PBE predicts that MnRuPtCo (P4mm) (remark: not the ground state) has an average volume per atom of 13 A^3/atom.
LDA predicts that B2 nickel monoaluminide (at a pressure of 10 GPa) has an average volume per atom of 11 A^3/atom. Experimentally, NiAl (Pm-3m) at ambient pressure has a volume of 11.96 Å³/atom (diffraction).